DFT results

## TiV2WN4 [P3m1]
DFT (PBEsol) results
electronic DOS in a window of about ±0.2 eV centered on the Fermi energy: 0.319 states/eV per atom
VRH shear modulus G: 247.3 GPa
modulus of elasticity (Hill average): 598.9 GPa
elastic constant C<sub>11</sub>: 648.4 GPa
elastic constant C<sub>12</sub>: 206.7 GPa
elastic constant C<sub>13</sub>: 141.7 GPa

## hexagonal close-packed Ir
vdW-DF-cx results
average volume per atom: 14.3 Å^3/atom
experiment: Ir (Fm-3m): volume = 14.15 Å³/atom (diffraction)